r2SCAN+D3(BJ) run on astatine in Cmce finished: volume = 45.5 Å³ per atom
MACE-MPA-0 (machine-learned potential) run on Hf8Ni3Ge in P422 finished: volume = 18.5 Å³ per atom
MACE-MPA-0+D3(BJ) (machine-learned potential) run on NaK2SbO4 in I-4 finished: volume = 18.3 Å³ per atom
PBEsol run on Zr7TaCo2Ni2 in Cmm2 finished: volume = 17.3 Å³ per atom
r2SCAN run on Mg4Te3S in Amm2 finished: volume = 31.8 Å³ per atom
PBEsol run on ScAg8Zn2 in C2/m finished: volume = 16.4 Å³ per atom
PBEsol run on UK2Br6 in Fm-3m finished: volume = 34.6 Å³ per atom
r2SCAN run on β-W-type InNb3 finished: volume = 18.7 Å³ per atom [measured: volume = 18.64 Å³/atom (diffraction)]
r2SCAN run on CoLaC2 in Cc finished: volume = 13.5 Å³ per atom
LDA run on Zn3BeTe2S2 in Cmm2 finished: volume = 21.1 Å³ per atom
r2SCAN run on Cd4HgSeTe4 in Imm2 finished: volume = 34.0 Å³ per atom
PBEsol run on Ag2Pd5Nb in Fmmm finished: volume = 15.3 Å³ per atom